Calculated properties

| Compound | Symmetry | measured | Method | Remark | Highest zone-center phonon frequency [cm-1] |
|---|---|---|---|---|---|
| FeGeS | P21/c | - | DFT (r2SCAN) | without LO-TO splitting | 419 |
| TlEr2Cu3S5 | Cmcm, no. 63 | - | DFT (r2SCAN) | without LO-TO splitting | 350 |
| TiCoP | Pnma, no. 62 | - | DFT (r2SCAN) | without LO-TO splitting | 436 |
| ZnMnIrO6 | P-31c, no. 163 | - | r²SCAN+U | without LO-TO splitting | 713 |
| Mg3CdO4 | Pmn21, no. 31 | - | DFT (r2SCAN) | without LO-TO splitting | 588 |
| Sn3(AsO4)F3 | R3, no. 146 | - | DFT (r2SCAN) | has imaginary modes; without LO-TO splitting | 848 |
| SrNi2P4 | Fddd, no. 70 | - | DFT (r2SCAN) | without LO-TO splitting | 447 |
| Lu15ScO24 | C2 | - | DFT (r2SCAN) | without LO-TO splitting | 621 |
| Ta4Fe2N | Fd-3m, no. 227 | - | DFT (r2SCAN) | without LO-TO splitting | 585 |
| MgTi2O5 | C2/c, no. 15 | MgTi2O5 (Cmcm): highest zone-centre phonon = 784 cm⁻¹ (at room temperature, by Raman spectroscopy, on a powder) | DFT (r2SCAN) | without LO-TO splitting | 785 |
| Pb2CdO2Br2 | C2/m, no. 12 | - | r²SCAN+rVV10 | without LO-TO splitting | 460 |
| BiAsO3 | P21/c, no. 14 | - | r²SCAN+rVV10 | without LO-TO splitting | 739 |
| Pd5Al3 | Pbam, no. 55 | - | DFT (r2SCAN) | without LO-TO splitting | 339 |
| CuInGa4Te8 | P-42m, no. 111 | - | r²SCAN+rVV10 | without LO-TO splitting | 236 |
| Cs2Cu3IrF12 | R-3m, no. 166 | - | DFT (r2SCAN) | has imaginary modes; without LO-TO splitting | 587 |
| monoclinic PrPO4 | - | highest zone-centre phonon = 1094 cm⁻¹ (powder, 295 K, infrared absorption) | DFT (r2SCAN) | without LO-TO splitting | 1095 |
| Ba2MgGe2O7 | P-421m | - | DFT (r2SCAN) | without LO-TO splitting | 845 |
| GaAlSe3 | Cmc21 | - | r²SCAN+rVV10 | without LO-TO splitting | 339 |
| GeS2 | P42/nmc, no. 137 | - | r²SCAN+rVV10 | without LO-TO splitting | 463 |
| SrAl2O(BO3)2 | R32 | - | DFT (r2SCAN) | without LO-TO splitting | 1289 |
| AuInS2 | Ibam, no. 72 | - | r²SCAN+rVV10 | without LO-TO splitting | 354 |
| Cd3Se2S | Cc, no. 9 | - | r²SCAN+rVV10 | without LO-TO splitting | 279 |
| Sc3Se2S | Immm | - | DFT (r2SCAN) | has imaginary modes; without LO-TO splitting | 366 |
| ScSnTaO6 | P42nm, no. 102 | - | DFT (r2SCAN) | without LO-TO splitting | 823 |
| monoclinic K3NaCr2O8 | - | K3NaCr2O8 (P-3m1): highest zone-centre phonon = 943.5 cm⁻¹ (powder, 297 K, infrared absorption) | DFT (r2SCAN) | without LO-TO splitting | 1020 |
| SrNi2Fe(PO4)3 | Imma, no. 74 | - | r²SCAN+U | without LO-TO splitting | 1114 |
| PrMnGeO5 | P-1 | - | r²SCAN+U | without LO-TO splitting | 797 |
| Zn2PtO4 | P4322, no. 95 | - | DFT (r2SCAN) | without LO-TO splitting | 644 |
| BaRh2Ge4S6 | Pbca | - | DFT (r2SCAN) | without LO-TO splitting | 414 |
| cubic CdO2 | - | - | DFT (r2SCAN) | without LO-TO splitting | 874 |
| GeSiO4 | I-4, no. 82 | - | DFT (r2SCAN) | without LO-TO splitting | 1030 |
| GaRhO3 | R-3, no. 148 | - | DFT (r2SCAN) | without LO-TO splitting | 676 |